Computed values

hcp Ru [P63/mmc] (+0.75% uniaxial strain along [11-20]) was studied in DFT-LDA, where its density of states within about 0.2 eV of the Fermi level equals 0.772 states/eV per atom, its mean Fermi velocity equals 6.734 10⁵ m/s, its energy relative to the unstrained cell equals 1.029 meV/atom and its uniaxial stress, positive in tension equals 4.119 GPa.
Sb$_2$AsBi [I$\bar{4}$2d] was studied in r²SCAN (remark: doubtful), where its density of states within about 0.2 eV of the Fermi level equals 0.576 states/eV per atom.
PtCu$_5$Al$_4$ [P3m1] was studied in WC (remark: doubtful), where its density of states within about 0.2 eV of the Fermi level equals 0.296 states/eV per atom.
CrTi$_2$NbN$_4$ [C2/m] was studied in OFR2, where its density of states within about 0.2 eV of the Fermi level equals 0.616 states/eV per atom, its spin polarisation near the Fermi level equals 19.13 % and its largest spin moment on one atom equals 1.843 μB.
Within r²SCAN, YGe$_2$ [P6/mmm] is found to have a density of states within about 0.2 eV of the Fermi level of 0.447 states/eV per atom and a mean Fermi velocity of 7.440 10⁵ m/s.
Within r²SCAN, Ni$_5$Ag$_3$ [Fmmm] is found to have a density of states within about 0.2 eV of the Fermi level of 0.863 states/eV per atom, a spin polarisation near the Fermi level of -66.65 % and a largest spin moment on one atom of 0.678 μB.
LuMn$_2$Ge$_2$ [I4/mmm] was studied in r²SCAN, where its density of states within about 0.2 eV of the Fermi level equals 0.534 states/eV per atom, its spin polarisation near the Fermi level equals -41.04 % and its largest spin moment on one atom equals 3.628 μB. As measured, LuMn2Ge2 (I4/mmm) has an ordered moment of 2.32 μB (polycrystal, for Mn, 2 K, neutron powder diffraction).
RuCuAl4 [C2/m] was studied in WC, where its density of states within about 0.2 eV of the Fermi level equals 0.222 states/eV per atom.
Within WC, Lu$_2$BiO$_2$ [I4/mmm] (pressurized to 8 GPa) is found to have a density of states within about 0.2 eV of the Fermi level of 0.107 states/eV per atom.
Within PBEsol+SOC, Rh$_3$Ni [P6$_3$/mmc] (pressurized to 8 GPa) is found to have a density of states within about 0.2 eV of the Fermi level of 1.474 states/eV per atom, a largest spin moment on one atom of 0.826 μB and a largest orbital moment on one atom, in size of 0.040 μB.
Within rSCAN, Ti$_4$WC$_4$N [R$\bar{3}$m] is found to have a density of states within about 0.2 eV of the Fermi level of 0.330 states/eV per atom.
SrMg5Ge2O [Cm] (on the lattice of SrMg5Sn2O) was studied in HSE, where its density of states within about 0.2 eV of the Fermi level equals 0.173 states/eV per atom.
ZrPd2Cu [I4/mmm] was studied in MS2, where its density of states within about 0.2 eV of the Fermi level equals 0.392 states/eV per atom and its mean Fermi velocity equals 5.169 10⁵ m/s.
Within mTASK, Pd$_2$NiSi$_4$ [C2/m] (uniaxial [100] strain of +1.6%) is found to have a density of states within about 0.2 eV of the Fermi level of 0.295 states/eV per atom.
Within TPSS, BePb3S4 [P-43m] is found to have a density of states within about 0.2 eV of the Fermi level of 0.050 states/eV per atom.
AgBi$_3$As$_2$Te$_2$ [P$\bar{4}$m2] was studied in r²SCAN, where its density of states within about 0.2 eV of the Fermi level equals 0.308 states/eV per atom.